First-principles data

- WHfV2O8 (No. 65): DFT-LDA density 7.744 g/cm^3, mean nearest-neighbor separation 1.946 Å, length of lattice vector a 6.530 Å, b lattice parameter 6.581 Å, unit-cell edge length c 5.910 Å, average distance from the Hf site to its 6 nearest neighbors 2.062 Å
- Zn3SSe2 (P3m1): DFT (PBE) (remark: without LO-TO splitting) highest optical phonon frequency at Γ 294 cm^-1
- Na2Mg2CS (No. 99), +0.75% equibiaxial strain in (001): PW91 theoretical minimum direct band gap 0.893 eV
- InAgZr2O6 (No. 121), in the InAgTi2O6 lattice: revTPSS theoretical energy gap 1.39 eV
- HfNb2GeO8 (No. 8): r2SCAN meta-GGA (remark: doubtful) hole effective mass (harmonic mean over directions) 2.863 m₀
- α-BeCl2, +1.2% equibiaxial strain in (001): PET-OMat-S+D3(BJ) (machine-learned potential) E_strain 0.356 meV atom⁻¹, half-trace of the in-plane stress tensor (compression negative) 0.214 GPa
- FeCoNi2 (Pmma), +0.8% biaxial strain in the (001) plane: DFT (PBEsol) maximum first-shell bond length around cobalt 2.480 Å, perpendicular strain ε_⊥ along the (001) normal -0.518 %
- AlInPAs (No. 160), under biaxial strain of +1.6% in the (11-20) plane, other dimensions fixed: DFT (PBE) conduction-band effective mass 0.07 m₀
- ZrSnS3Se (No. 156): GLLB-SC hole effective mass (harmonic mean over directions) 0.386 m₀
- delta-MoN (No. 186): DFT (PBE) DOS near E_F (about ±0.4 eV) 0.408 states/eV per atom
- Ti3Al (No. 139): SevenNet-l3i5 (machine-learned potential) formation energy from the elements -0.28 eV atom⁻¹ [experiment: Ti3Al (P63/mmc): formation enthalpy -96 kJ/mol, or -0.25 eV/atom]
- InGa4AlN6 (Cm): DFT (PBE) conduction-band effective mass 0.16 m₀
- CoAg (P-6m2): SevenNet-l3i5 (machine-learned potential) cell volume per atom 14.6 Å³ per atom
- TiNbN2 (No. 12), -1% equibiaxial strain in (001): DFT (PBEsol) maximum first-shell bond length around titanium 2.135 Å, perpendicular strain ε_⊥ along the (001) normal 0.901 %
- L10 PdFe (No. 123), ferromagnetically ordered: SCAN net magnetic moment μ 1.72 Bohr magnetons per atom [experiment: Fe0.5Pd0.5 (alloy, Fm-3m): saturation moment per atom 1.604 μB]
- ScVTe4 (No. 187): PBE+D3(BJ) density 6.428 g/cm^3, mean nearest-neighbor separation 2.804 Å, length of lattice vector a 3.609 Å, unit-cell edge length c 13.88 Å, average distance from the Sc site to its 6 nearest neighbors 2.902 Å
- HfSnSe2Te2, free-standing 2D crystal, biaxial strain ε_∥ = -0.5%: DFT (PBE) (remark: doubtful) E_vac − E_F 5.22 eV
- HfN (P63/mmc): r2SCAN meta-GGA wavenumber of the lowest-lying optical phonon at the Brillouin zone centre (negative if imaginary) 130.6 cm^-1
- γ-Si3N4 (Fd-3m), +2.4% biaxial strain in the (001) plane: HSE06@PBE theoretical minimum direct band gap 4.236 eV [experiment: unstrained Si3N4 (Fd-3m): band gap 5.05 eV]
- BaCaSn2O6 (Imm2): rigid-ion Morse (force field) cell volume per atom 13.4 Å³ per atom
- Pb3ZrHf2O9 (Pmm2): r2SCAN meta-GGA (remark: without LO-TO splitting) highest optical phonon frequency at Γ 728 cm^-1
- SnPbSi (No. 8): PET-OMat-S (machine-learned potential) bulk modulus K 39 GPa
- ordered Sn0.4Ge0.3Si0.3 (No. 160): SevenNet-0 (machine-learned potential) formation energy from the elements 0.11 eV atom⁻¹
- TiMo2NbS8 (P3m1), -1% biaxial strain in the (0001) plane: GFN1-xTB (tight binding) cell volume per atom 16.9 Å³ per atom